Calculated properties

| formula | case | expt. | theory | unit-cell edge length a [Å] | lattice constant b [Å] | lattice parameter c [Å] | D_calc [g cm⁻³] | average nearest-neighbor distance [Å] | minimum first-shell distance around Si [Å] |
|---|---|---|---|---|---|---|---|---|---|
| C49-titanium disilicide | (010) biaxial strain, ε = +1% | TiSi2 (Cmcm): a = 3.55, b = 13.49, c = 3.55 Å (film, X-ray diffraction, on the paper's own axes); unstrained TiSi2 (C49, Cmcm): density = 3.9 g/cm³ | PBE | 3.582 | 13.47 | 3.614 | 3.962 | 2.523 | 2.413 |